crystal; symmetry; system; lab value; functional; remark; result
Pd2PtS; Cmcm; -; -; r2SCAN; -; magnetization M 0.00 μB/atom
MgCd2ZnTe4; I-42m; -; -; HSE06; -; calculated smallest direct gap 2.14 eV
orthorhombic TaSmON2; Pmn21; -; -; r2SCAN; 4f moments left out; magnetization M 0.00 μB/atom
orthorhombic NiCo2Mn2GeSb; Pmn21; -; -; r2SCAN; -; ΔEf -0.26 eV per atom
cubic BN; F-43m; -; -; HSE06; -; magnetization M 0.00 μB/atom
VIr3; P63/mmc; (0001) surface, slab: large; -; the study of adsorption in BEEF-vdW (on RPBE's structures); -; "standard deviation of the oxygen adsorption energy over the BEEF-vdW ensemble 0.18 eV; BEEF-vdW ensemble standard deviation of the CO adsorption energy 0.15 eV; BEEF-vdW error estimate for the adsorption energy of O relative to that of CO 0.27 eV"
hexagonal magnesium zinc oxide (MgZn2O3); P61; -; MgZn2O3 (alloy, P63mc): band gap 3.99 eV (film, optical transmission); r2SCAN; -; calculated band gap 2.14 eV
trigonal SnPbTa6Zr3C7; P3m1; -; -; r2SCAN; -; "crystallographic density Dx 11.83 g/cm³; energy relative to the most stable decomposition products 66 meV atom⁻¹; cohesive energy 7.59 eV per atom; DOS at EF 0.29 per eV per atom"